Calculated properties

Formula, Symmetry, System, Method, Remark, Result, observed
ilmenite-type MnGeO3, -, uniaxial strain ε = -2.4% along [0001], revTPSS, -, maximum site-projected spin moment 0.979 μB, "unstrained MnGeO3 (R-3): ordered moment = 4.6 μB (for Mn, 4.2 K, time-of-flight neutron powder diffraction)"
rhombohedral ReMn2AlO6, R3, -, DFT-r2SCAN, -, maximum site-projected spin moment 4.500 μB, -
hexagonal MoSeTe, P-6m2, +4.5% shear deformation between [11-20] and [0001], optB88-vdW, -, strain energy Es 1.839 meV atom⁻¹; shear stress 0.506 GPa, -
rock-salt CaO, -, +3% biaxial strain parallel to (001), PBEsol+D4, without LO-TO splitting, highest optical phonon frequency at Γ 322 cm^-1, unstrained CaO (Fm-3m): highest zone-centre phonon = 311 cm⁻¹
triclinic Li3Te4TaO12, P1, -2.25% biaxial strain parallel to (001), DFT-PBE, -, theoretical Eg (direct) 3.105 eV, -
cubic Au3Cu, Pm-3m, -, PBEsol+D3(BJ), -, theoretical band gap 0.00 eV, "band gap = 0 eV (ordered L1_2, metallic, no gap)"
tetragonal Ti2TaNi2Al11, P4mm, -, PET-OMat-S (machine-learned potential), -, elastic tensor component C44 67.28 GPa, -
tetragonal Co4NiSi10, I4/mmm, -3% biaxial strain parallel to (110), PET-OMat-S (machine-learned potential), -, mean atomic volume 12.6 Å3/atom, -
BiInGa2O6, R3, -, DFT-r2SCAN, -, theoretical Eg (direct) 3.075 eV, -
trigonal NbMoSSe3, P3m1, -, DFT-r2SCAN, doubtful: it includes the strain energy of another functional's geometry, formation energy -0.88 eV per atom, -
trigonal Zr4Al2CN, P-3m1, uniaxial strain ε = -4.5% along [11-20], PET-OMat-S (machine-learned potential), -, "strain energy Es 23.53 meV atom⁻¹; σ (uniaxial, tension positive) -10.10 GPa", -
Fe3CdSn, R3m, -0.75% biaxial strain in the (0001) plane, DFT-PBE, -, net magnetization 1.28 μ_B/atom, -
L12 LaPd3, Pm-3m, -, r2SCAN+rVV10, doubtful, electronic density of states near the Fermi level (within about 0.2 eV) 0.233 states/eV per atom, -
monoclinic Si2GeSb4, P21/m, -, DFT-PBE, -, mean atomic volume 33.6 Å3/atom, -
ZrTi2SnS8, -, "2D form, biaxially strained in plane by +1%", MS2, -, ionisation energy 6.54 eV, -
L21 CrCo2Si, -, -, vdW-DF-cx, -, net magnetization 1.00 μ_B/atom, -
sphalerite ZnSe, -, -, PBE+D4, -, theoretical band gap 1.30 eV, "band gap = 2.67 eV (300 K, direct)"
trigonal InGaN2, P3m1, -, DFT-PBEsol, -, mean atomic volume 13.4 Å3/atom, -
monoclinic HfTiO4, C2, +2% biaxial strain parallel to (001), DFT-PBEsol, -, a 5.597 Å; lattice constant b 5.604 Å; unit-cell parameter c 5.590 Å; crystallographic density Dx 6.295 g cm⁻³; average nearest-neighbor distance 1.924 Å; shortest Ti–neighbor distance in the first coordination shell 1.865 Å, unstrained HfTiO4 (Pbcn): density = 7.21 g/cm³
orthorhombic Ba2TiPbO6, Amm2, -, DFT-PBE, -, formation energy -2.37 eV per atom, -
TiNbN2, P-6m2, -, DFT-PBE, -, electronic density of states near the Fermi level (within about 0.2 eV) 0.472 states/eV per atom; ⟨vF⟩ 3.591 10⁵ m/s, -
orthorhombic GeSi5, Pmma, -, DFT-PBE, -, mean atomic volume 20.9 Å3/atom, -
tetragonal YCuF2Cl2, P4mm, -, PBE+D3(BJ), doubtful, formation energy -2.32 eV per atom, -
hexagonal VAsI, P-6m2, -, optB88-vdW, -, net magnetization 0.67 μ_B/atom, -